Computed values

PBE gives B$_{2}$NbTa (Amm2) (ε_[100] = +1%, uniaxial) a N(E) within ~0.2 eV of E$_{F}$ of 0.228 states/eV per atom, a strain energy of 1.527 meV atom⁻¹ and a tension-positive uniaxial stress of 4.525 GPa.
r²SCAN+rVV10 predicts that MoS$_{2}$Se$_{2}$V (P$\bar{6}$m2) (remark: doubtful: it includes the strain energy of another functional's geometry) has an E$_{f}$ of -0.91 eV/atom.
PBE gives Ag2AlGaSe4 (I-42m) an atomic volume of 25.5 Å³ per atom.
PBE gives beta-quartz silicon dioxide (ε_[11$\bar{2}$0] = +1%, uniaxial) a unit cell dimension c of 5.559 Å, a density ρ of 2.363 g/cm^3, an average nearest-neighbor distance ⟨d$_{NN}$⟩ of 1.624 Å, a minimum first-shell distance around Si of 1.623 Å, a largest Si–ligand distance in the first coordination shell of 1.626 Å and a mean ε$_{trans}$ of -0.327 %. In experiments on unstrained SiO2 (β-quartz, P6222), a = 5.02, c = 5.48 Å (single crystal, high-temperature phase, stable above 573 C) and the density is 2.53 g/cm³.
PBEsol predicts that strontium pyroniobate (Cmc2$_{1}$) has an atomic volume of 13.7 Å³ per atom. Experiment gives it a volume of 13.58 Å³/atom (diffraction).
PBE gives Pb2HfNbS6 (Pmm2) a density ρ of 5.742 g/cm^3, an average nearest-neighbor distance ⟨d$_{NN}$⟩ of 2.475 Å, a lattice parameter a of 4.878 Å, a lattice parameter b of 9.733 Å, a unit cell dimension c of 5.349 Å and an average Nb-site bond length (5 nearest neighbors) of 2.433 Å.
SCAN gives wurtzite ZnS (P63mc) (-0.75% biaxial strain in the (10-10) plane) a hole conductivity effective mass (directional harmonic mean) of 0.536 m_0, a strain energy of 1.386 meV atom⁻¹ and a mean in-plane normal stress in the tension-positive convention of -1.106 GPa. Measurements on unstrained ZnS (P63mc) find a hole mass of 1.4 m_e (along c, top).
PBE gives CdMg$_{2}$S$_{4}$Zn (I$\bar{4}$2m) (+2.4% (001) biaxial strain) (remark: without LO-TO splitting) an ω$_{max}$(Γ) of 330 cm^-1.
PBE gives C$_{2}$TaTi (P$\bar{6}$m2) (under 3 GPa pressure) an atomic volume of 10.6 Å³ per atom.
r2SCAN predicts that N$_{5}$Ti$_{4}$Zr (I4/m) (+2% (001) biaxial strain) has a theoretical energy band gap of 0.00 eV.
HSE06@PBE gives Cl$_{6}$Cs$_{2}$InLi (P4/mmm) (+1.6% biaxial strain in (001), no Poisson relaxation) a theoretical smallest valence-to-conduction band gap at the same k-point of 2.591 eV.
PBE gives BiCs$_{2}$CuF$_{6}$ (P4/mmm) an E$_{f}$ of -2.35 eV/atom.
PBE gives Co$_{5}$NiPd (Cm) (+2% biaxial strain in (001), no Poisson relaxation) a total magnetic moment per atom of 1.37 μB per atom.
HSE06@PBE predicts that GaInN$_{2}$ (P6$_{3}$mc) (under 8 GPa pressure) has a theoretical smallest valence-to-conduction band gap at the same k-point of 1.499 eV. As measured, In0.5Ga0.5N (alloy, wurtzite, P63mc) has a band gap of 1.75 eV (film, 295 K, optical absorption).
TPSS gives SSe$_{7}$Si$_{4}$ (C2) a theoretical smallest valence-to-conduction band gap at the same k-point of 2.738 eV.
MACE-MPA-0 (machine-learned potential) gives AlInMg$_{2}$O$_{5}$ (P6$_{3}$/mmc) an atomic volume of 11.7 Å³ per atom.
PBE predicts that Ni$_{2}$Si$_{3}$ (P$\bar{3}$m1) has a density ρ of 5.199 g/cm^3, an average nearest-neighbor distance ⟨d$_{NN}$⟩ of 2.340 Å, a lattice parameter a of 3.851 Å, a unit cell dimension c of 5.014 Å and a mean radius of the first coordination shell around the silicon site of 2.564 Å.
r²SCAN+D3(BJ)-ATM predicts that K$_{2}$NbO$_{6}$Ta (P4/mmm) (+3.6% [001]/[100] shear strain) (remark: doubtful) has an effective mass of electrons of 0.43 m_0.
PBE gives Al$_{10}$Ni$_{3}$Rh$_{2}$ (P4/mmm) (+4.5% (001) biaxial strain) a N(E) within ~0.4 eV of E$_{F}$ of 0.419 states/eV per atom, a strain energy of 40.93 meV atom⁻¹ and a mean in-plane normal stress in the tension-positive convention of 8.620 GPa.
PBEsol predicts that In3PAsSb (Cm) (-1.2% biaxial strain in the (100) plane) has a strain energy of 3.189 meV atom⁻¹ and a mean in-plane normal stress in the tension-positive convention of -1.278 GPa.
r2SCAN gives O$_{3}$ScTi (R$\bar{3}$c) a total magnetic moment per atom of 0.20 μB per atom.
PET-OMat-S (machine-learned potential) gives C$_{2}$GeSi$_{3}$ (P3m1) (remark: doubtful: it includes the strain energy of another functional's geometry) an E$_{f}$ of 0.14 eV/atom.
PBE gives BaFe3Pb6 (Cmcm) a lattice parameter a of 9.086 Å, a lattice parameter b of 27.97 Å and a unit cell dimension c of 4.192 Å.
PBEsol gives AlNbO$_{8}$TaY (P2) (ε_[010] = +1%, uniaxial) a hole conductivity effective mass (directional harmonic mean) of 2.012 m_0, a strain energy of 0.446 meV atom⁻¹ and a tension-positive uniaxial stress of 1.257 GPa.